Calculated properties

| crystal | symmetry | theory | result | expt. |
|---|---|---|---|---|
| WPt4Pd | Pmmm | PBEsol | density of states within about 0.4 eV of the Fermi level 0.886 states/eV per atom | - |
| rock-salt ScN | Fm-3m | r2SCAN-L | volume 11.4 Å³/atom | volume = 11.39 Å³/atom (diffraction) |